Calculated properties

* Ga6TeS2Se3, 2D sheet: HSE06@PBE theoretical smallest direct gap 2.839 eV
* YSiGeNbO8 in I-4m2, tetragonal: LDA lowest optical phonon at the zone centre (negative if imaginary) 87.43 cm⁻¹
* hexagonal niobium diboride: r²SCAN elastic Debye temperature 854.1 K; vs experiment: Debye temperature 606 K (calorimetric, low-temperature heat capacity)
* antifluorite dimagnesium germanide: r²SCAN volume 21.4 Å³/atom
* WGeSi in Cmcm, orthorhombic, (010) in-plane biaxial strain of +2%, no out-of-plane cell relaxation: RPBE (remark: doubtful) density of states within about 0.2 eV of the Fermi level 0.169 states/eV per atom
* B2 CoFe in Pm-3m, cubic, -1% (001) biaxial strain: PBE net moment 2.26 μB/atom; vs experiment: unstrained CoFe (Pm-3m): saturation moment per atom 2.42 μB (ordered alloy)
* Ti3VO8 in Cm, monoclinic: LDA largest spin moment on one atom 0.971 μB
* ordered CdAl1.5In0.5Se4 in C2, monoclinic: PET-MAD-S 1.6 (machine-learned potential) volume 26.7 Å³/atom
* Cs2PdC2 in P-3m1, trigonal: GW (G0W0 from PBE) theoretical smallest direct gap 2.427 eV
* ordered W0.5Mo0.5S1.5Se0.5 in P3m1, trigonal, -0.8% (0001) biaxial strain: PBE+D3(BJ) strain normal to the (0001) plane 0.283 %
* TiSiO4 in F-43m, +2.4% shear strain between [110] and [001]: PW91 (remark: doubtful) hole mass (harmonic mean over directions) 1.580 m_e
* dirubidium selenide in Fm-3m, cubic, in the unit cell of Rb2S: LAK (remark: without LO-TO splitting) top optical phonon 130 cm-1
* zirconium monohydride in P42/mmc, tetragonal, in the unit cell of TiH: PBE density of states within about 0.2 eV of the Fermi level 0.456 states/eV per atom, mean Fermi velocity 4.535 10⁵ m/s
* Lu4NiP in P4/mcc, tetragonal: PBE net moment 0.00 μB/atom
* rock-salt zinc telluride: PET-MAD-S 1.6 (machine-learned potential) volume 23.5 Å³/atom; vs experiment: ZnTe (F-43m): volume 28.22 Å³/atom (diffraction)
* h-BN in P63/mmc, +1% uniaxial strain along [11-20]: rev-vdW-DF2 (remark: without LO-TO splitting) top optical phonon 1333 cm-1; vs experiment: unstrained BN (hexagonal, AA' stacking, P63/mmc): highest zone-centre phonon 1366 cm⁻¹ (Raman spectroscopy)
* ordered AlP0.2As0.8 in I-4m2, tetragonal: PBE density 3.364 g/cm³, mean distance to the nearest neighbour 2.456 Å, lattice constant a 4.023 Å, lattice constant c 28.39 Å, mean distance from the Al site to its 4 nearest neighbours 2.462 Å
* cubic perovskite SrTaO3 in Pm-3m, cubic: PBE lattice constant a 4.066 Å, density 7.823 g/cm³, mean distance to the nearest neighbour 2.201 Å; vs experiment: SrTaO3 (Pm-3m): a = 4.05 Å (film, 74 nm, FFT of cross-sectional TEM image)
* NbMo3Se8 in P-6m2: PBE+D3(BJ) density of states within about 0.4 eV of the Fermi level 0.218 states/eV per atom
* In4Al2As3Sb3 in P3m1, trigonal, ε_[11-20] = +0.8%, uniaxial: PBEsol energy relative to the unstrained cell 0.305 meV/atom, uniaxial stress, positive in tension 0.484 GPa
* SrLa2HfO6 in P21/c, monoclinic, applied [001]–[010] shear of +1.2%: LDA (remark: doubtful) mean electron mass 1.99 m_e
* delta-tungsten mononitride, ε_[1-100] = +1.6%, uniaxial: LDA (remark: without LO-TO splitting) top optical phonon 502 cm-1
* zinc-blende Si0.5Sn0.5: PBE bulk modulus 56 GPa
* SnTiO4 in P-3m1, trigonal: PBEsol (remark: doubtful) theoretical band gap 2.46 eV